DFT results

formula  symmetry  case  functional  remark  result  measured
CoPd3  Pm-3m  -  rSCAN  -  atomic volume 14.1 Å³ per atom  -
MoWO5  Amm2  (010) face, slab thickness = 7.5 Å  DFT-PBEsol  -  mean nearest-neighbor separation 1.864 angstrom; geometric slab thickness excluding atomic radii 6.304 angstrom; minimum nearest-neighbour distance 1.784 angstrom  -
Cd5Se4Te  Cm  -  DFT (r2SCAN)  -  theoretical maximum bandgap in the neighbourhood of the Fermi energy 0.864 eV; theoretical energy of the lowest unoccupied state relative to the highest occupied state 0.864 eV  CdSe0.8Te0.2 (alloy, P63mc): band gap 1.56 eV (film, optical absorption)
LiPd2Mn  Fm-3m  (110) face, slab thickness = 8.5 Å  PW91  doubtful  average DOS within approximately ±0.2 eV of the Fermi level 0.393 states/eV per atom  -